When NaMgSbO4 (I-4) (at 20 GPa) is calculated with HSE06, the lowest optical phonon at the zone centre (negative if imaginary) is 181.2 cm⁻¹.
When Nb6InSn intermetallic (Pm-3, #200) (uniaxial strain ∥ [001]: +2%, transverse dimensions constant) is calculated with PET-MAD-S 1.6 (machine-learned potential), the energy relative to the unstrained cell is 4.890 meV/atom and the uniaxial stress, positive in tension is 4.122 GPa.
When CaLaZnCu (P3m1) is calculated with optPBE-vdW, the volume is 26.8 Å³/atom.
When Ta3W6NbMo2 intermetallic (Immm, #71) is calculated with HSE06, the volume is 16.3 Å³/atom.
We ran HSEsol on BaCdIn3 (I4mm) and found that its density of states within about 0.2 eV of the Fermi level is 0.277 states/eV per atom.
We ran HSE06 on titanium gallium silicide (TiGaSi) (Cmcm, #63) (under 3 GPa) and found that its lowest optical phonon at the zone centre (negative if imaginary) is 113.2 cm⁻¹.
We ran r2SCAN+SOC on copper gallium tungsten oxide (CuGaW2O6) (R3, #146) ((0001) plane strained biaxially by +0.8%) and found that its volume is 10.5 Å³/atom.
When BC8 Si ((001) plane strained biaxially by -2.4%) is calculated with SCAN, the volume is 17.5 Å³/atom. Measurements on unstrained Si (Ia-3) find a volume of 18.26 Å³/atom (diffraction).
We ran PBEsol on Na2PbSe2 (P-3m1) and found that its static dielectric constant is 31.5.
We ran HSE06+D3(BJ) on ThOHI (R-3m, #166) and found that its theoretical smallest direct gap is 4.303 eV, its hole mass (harmonic mean over directions) is 1.066 m_e, its shear modulus (Hill average) is 35.29 GPa, its Young's modulus (Hill average) is 86.93 GPa, its elastic constant C11 is 176.3 GPa and its elastic constant C12 is 38.12 GPa.
We ran GFN1-xTB (tight binding) on Si4CGe3 (Amm2, #38) and found that its volume is 20.2 Å³/atom.
We ran Tersoff (force field) on ZnO (F-43m) (-0.8% uniaxial strain along [110]) (remark: without LO-TO splitting) and found that its highest zone-center phonon frequency is 678 cm-1. As measured, unstrained ZnO (P63mc) has a highest zone-centre phonon of 551.7 cm⁻¹ (single crystal, 10 K, inelastic neutron scattering).